Simulation summary

[r²SCAN+D3(BJ)] C₂H₂N₂S [Pnma, orthorhombic]: volume = 14 Å³/atom
[DFT (PBEsol)] LaRh₂O₆ [P-31m, trigonal], (10-10) plane strained biaxially by -1.2%: net moment = 0.3 μB/atom
[DFT (PBEsol)] Zr2Co4MgZn [Amm2]: volume = 14 Å³/atom
[AM05] TiAuNiGa [F-43m, cubic]: energy of formation = -0.4 eV/atom
[v2-sregTM] LaZnAlGaPb [P4mm, tetragonal], in the LaZnAlGaGe lattice: density of states within about 0.4 eV of the Fermi level = 0.441 states/eV per atom
[N12] MgAu₂GeSe₄ [I-42m, tetragonal] (remark: without LO-TO splitting): top optical phonon = 268 cm-1
[r²SCAN-L] UAu₂ [Cmmm, orthorhombic], (001) plane strained biaxially by +1% (remark: doubtful: the cells may be in different spin or electronic states, so their differences needn't come from the stated change): density of states within about 0.4 eV of the Fermi level = 1.266 states/eV per atom, largest spin moment on one atom = 2.817 μB; vs experiment: unstrained UAu2 (P6/mmm): ordered moment 1 μB (for U, 2 K, magnetometry and neutron diffraction)
[DFT (PBEsol)] Sr2FeAsO6 [I4/m], spins alternating (101) planes: net moment = 0.0 μB/atom
[DFT (PBEsol)] CeAs₅ [P2₁/m, monoclinic], in the CeP₅ lattice: density of states within about 0.4 eV of the Fermi level = 1.009 states/eV per atom
[r2SCAN meta-GGA] Ta₃Ir₄Ag [P4/mmm, tetragonal]: density = 18.28 g/cm³, mean distance to the nearest neighbour = 2.742 Å, lattice constant a = 2.929 Å, lattice constant c = 15.03 Å, mean distance from the Ag site to its 12 nearest neighbours = 2.917 Å
[r2SCAN meta-GGA] PbGe₉ [I-4m2, tetragonal], (100) plane strained biaxially by +0.5%: lattice constant c = 29.31 Å, density = 5.800 g/cm³, mean distance to the nearest neighbour = 2.500 Å, shortest distance from Pb to its first shell of neighbours = 2.673 Å, longest distance from Pb to its first shell of neighbours = 2.674 Å, strain normal to the (100) plane = -0.308 %
[rVV10] CIN [Pmmn, orthorhombic]: hole mass (harmonic mean over directions) = 1.031 m_e, shear modulus (Hill average) = 6.68 GPa, Young's modulus (Hill average) = 17.26 GPa, Poisson's ratio (Hill average) = 0.292
[r2SCAN meta-GGA] Nb₂V₃Mo [R-3m, rhombohedral], in the Nb₂Cr₃Mo lattice: density of states within about 0.2 eV of the Fermi level = 0.650 states/eV per atom
[WC] SrMg2InGe [I4mm]: density of states within about 0.2 eV of the Fermi level = 0.270 states/eV per atom
[DFT (PBEsol)] ZnPtO₃ [Cmmm, orthorhombic] (remark: doubtful: the gap is so narrow that the bands may be crossed or inverted): calculated smallest direct gap = 0.444 eV
[DFT (PBEsol)] CrAuSe₄ [P2/m, monoclinic], ↑↑ spin arrangement: largest spin moment on one atom = 2.775 μB, density of states within about 0.4 eV of the Fermi level = 0.265 states/eV per atom, spin polarisation near the Fermi level = -20.59 %